First-principles data

With PET-OMat-S (machine-learned potential), we obtain for CuLiS (space group P-42m) a bulk modulus of 70 GPa.
With PBE+D3(BJ), we obtain for ZnGeN2 (space group R3m) a bulk modulus of 150 GPa.
Calculations on NiIr2PtSi4 (space group Pm) with MACE-MPA-0 (machine-learned potential) yield a bulk modulus of 185 GPa.
With SevenNet-l3i5 (machine-learned potential), we obtain for Ca2HfTeO6 (space group C2/m) a bulk modulus of 139 GPa.
Calculations on AlGaIn2S6 (space group P-6m2) with SevenNet-l3i5 (machine-learned potential) yield a bulk modulus of 75 GPa.
Calculations on AgW3 (space group P2/m) with EAM (force field) yield a bulk modulus of 249 GPa.
With SevenNet-0 (machine-learned potential), we obtain for ZnPbSeTe (space group R3m) (remark: doubtful: the cell is unstable against strain in DFT) a bulk modulus of 32 GPa.
With PBEsol, we obtain for BAl3Sb2As2 (space group Amm2) a bulk modulus of 67 GPa.
With r2SCAN, we obtain for GaAlBa (space group P-6m2) a bulk modulus of 40 GPa.
Calculations on Ga7N4As3 (space group R3m) with PET-OMAD-S (machine-learned potential) yield a bulk modulus of 102 GPa.
Calculations on Ga3As2P (space group I-4m2) with r2SCAN yield a bulk modulus of 77 GPa.
With PBE, we obtain for face-centered cubic Pt a bulk modulus of 250 GPa. As measured, it has a bulk modulus of 273 GPa (300 K, Vinet fit, IXS).
Calculations on Ga4Te2SeS (space group P3m1) with PET-MAD-S 1.6+D3(BJ) (machine-learned potential) yield a bulk modulus of 30 GPa.
Calculations on MnWO4 (space group Cmmm) with PBE yield a bulk modulus of 127 GPa. Experiment gives MnWO4 (P2/c) a bulk modulus of 131 GPa (single crystal, high-pressure single-crystal diffraction of Macavei and Schulz).
Calculations on HfZrTi2N4 (space group Cmmm) with PET-OMAD-S (machine-learned potential) yield a bulk modulus of 265 GPa.
Calculations on rock salt LaAs (space group Fm-3m) with PBE+D3(BJ) yield a bulk modulus of 70 GPa. As measured, LaAs (Fm-3m) has a bulk modulus of 92 GPa.
With rVV10, we obtain for Sn3PtSe8 (space group P-3m1) a bulk modulus of 39 GPa.
With SevenNet-l3i5 (machine-learned potential), we obtain for Ca2CdZnO4 (space group P4/mmm) a bulk modulus of 123 GPa.
Calculations on KSrAu2Al2 (space group Cm) with PET-OMat-S (machine-learned potential) yield a bulk modulus of 39 GPa.
With PET-OMat-S (machine-learned potential), we obtain for GaInSb2 (space group P3m1) a bulk modulus of 39 GPa.
With GFN1-xTB (tight binding), we obtain for simple cubic Ge a bulk modulus of 100 GPa. Measurements on Ge (diamond cubic, Fd-3m) find a bulk modulus of 77 GPa.
Calculations on TlKI2 (space group P-3m1) with PBE yield a bulk modulus of 12 GPa.
Calculations on ScInNP (space group P3m1) with LDA yield a bulk modulus of 98 GPa.
Calculations on Nb2TaN3 (space group P-6m2) with PBE yield a bulk modulus of 321 GPa.
Calculations on Nb2TiZr3N6 (space group Pm) with PET-OMAD-S (machine-learned potential) yield a bulk modulus of 255 GPa.
Calculations on Pb2CdTe3 (space group P-3m1) with PBE yield a bulk modulus of 41 GPa.
Calculations on Al2PAs (space group P-4m2) with PBEsol yield a bulk modulus of 79 GPa.
Calculations on Co6MoZr (space group Pmm2) with SevenNet-l3i5 (machine-learned potential) yield a bulk modulus of 175 GPa.
Calculations on KAgGeF6 (space group F-43m) with PBE yield a bulk modulus of 38 GPa.
Calculations on HgZnSeTe (space group Pmm2) with PBE yield a bulk modulus of 43 GPa.
Calculations on Zn3Cd3Se2Te4 (space group P3m1) with PET-MAD-S 1.6 (machine-learned potential) yield a bulk modulus of 44 GPa.
With PBEsol, we obtain for Li2TaNbO6 (space group R-3) a bulk modulus of 149 GPa.